Computed values

* lithium hexafluorotantalate (LiTaF6) (space group R-3): r2SCAN+rVV10 atomic volume 12.3 Å3/atom
* Mn2Se2S (space group Fddd): DFT (r2SCAN) atomic volume 20.3 Å3/atom
* LiInP2Se6 (space group P-31c): r2SCAN+rVV10 atomic volume 24.0 Å3/atom
* Zr3B2N2 (space group R-3m): DFT-PBE atomic volume 11.3 Å3/atom
* NaCaGa4As4 (space group P-3m1): DFT (r2SCAN) atomic volume 22.9 Å3/atom
* potassium nonachloroditungstate(III) (K3W2Cl9) (space group R32): DFT (r2SCAN) atomic volume 31.7 Å3/atom; vs lab value: K3W2Cl9 (P63/m): volume = 25.86 Å³/atom (diffraction)
* MgFe4TiO8 (space group C2/m): r2SCAN+U atomic volume 10.8 Å3/atom
* Mg2Ni3O8 (space group C2/m), no spin: r2SCAN+U atomic volume 10.2 Å3/atom
* Zn4FeScO7 (space group P3m1): r2SCAN+U atomic volume 11.6 Å3/atom
* Pa6Rh16Si7 (space group Fm-3m): DFT (r2SCAN) atomic volume 16.0 Å3/atom
* PrFeCo4 (space group P-6m2): DFT (r2SCAN) atomic volume 14.7 Å3/atom
* Ca3Pt2 (space group R-3): DFT (r2SCAN) atomic volume 25.0 Å3/atom
* Gd2Zn6Ge3 (space group P-62m): DFT (r2SCAN) atomic volume 18.0 Å3/atom; vs lab value: volume = 18.29 Å³/atom (diffraction)
* RbAu2PS4 (space group I222): r2SCAN+rVV10 atomic volume 25.1 Å3/atom
* magnesium selenide (MgSe) (space group P4332): r2SCAN+rVV10 atomic volume 42.5 Å3/atom
* Zr2CoH5 (space group I4/m): DFT (r2SCAN) atomic volume 8.5 Å3/atom; vs lab value: Zr2CoH5 (P4/ncc): volume = 8.40 Å³/atom (diffraction)